Simulation summary

* cubic Mg2Si, -3.6% uniaxial deformation along [001]: DFT-PBEsol lowest zone-centre optic mode frequency (negative when imaginary) 252.5 cm^-1
* HgSSe2Zn2 [Imm2, orthorhombic]: HISS theoretical energy gap 1.83 eV
* ClCsKO2 [Cm, monoclinic]: MACE-MPA-0 (machine-learned potential) max. Γ phonon freq. (computed cell) 1142 cm^-1
* N [P63/mmc, hexagonal], 0.5 GPa: rVV10 (remark: without LO-TO splitting) top zone-centre optical mode 2416 cm^-1 [measured: N2 (Pa-3) at ambient pressure: highest zone-centre phonon 2328 cm⁻¹ (Raman)]
* AgAuPt2 [P2/m, monoclinic]: EAM (force field) Hill-averaged shear modulus GH 46.78 GPa, E_VRH 130.6 GPa, Poisson's ratio (Voigt–Reuss–Hill average) 0.396, longitudinal wave velocity of the polycrystalline aggregate 3.826 km/s, S-wave velocity of the polycrystalline material 1.589 km/s, Debye temperature (elastic) 214.3 K
* As2Cr [P-6m2, hexagonal]: MACE-MPA-0 (machine-learned potential) (remark: doubtful: it relaxed to a cell whose proportions differ from the given one's by over 8%) V/N 16.5 Å3/atom
* Y4Ga3Si [Cm]: DFT (r2SCAN) V/N 23.3 Å3/atom
* O4PtZr [I41md, tetragonal]: DFT (r2SCAN) formation energy -2.10 eV/atom
* ClLaO3Se [P21/m, monoclinic]: DFT-PBEsol hole conductivity effective mass (directional harmonic mean) 3.807 m₀, Hill-averaged shear modulus GH 12.56 GPa, E_VRH 33.94 GPa, Poisson's ratio (Voigt–Reuss–Hill average) 0.351, longitudinal wave velocity of the polycrystalline aggregate 3.889 km/s
* CdPd2Ti [P4/mmm, tetragonal], same cell size and shape as TiPd2In: HISS theoretical energy gap 0.00 eV
* Cu3GaMg4 [P4/mmm, tetragonal]: DFT-PBEsol formation energy -0.08 eV/atom
* O6Sc2SiZn [R3, rhombohedral]: DFT (r2SCAN) theoretical energy gap 4.60 eV
* IrLa2Ni [Cm, monoclinic]: PET-OMat-S (machine-learned potential) V/N 28.6 Å3/atom
* LuSi [Cmcm, orthorhombic]: DFT-PBEsol average DOS within approximately ±0.2 eV of the Fermi level 0.455 states/eV per atom
* Br2F4Rb2S [I4/mmm, tetragonal]: vdW-DF3-opt2 incompressibility 18 GPa
* AgPF4 [P4/mmm]: DFT-PBEsol V/N 12.3 Å3/atom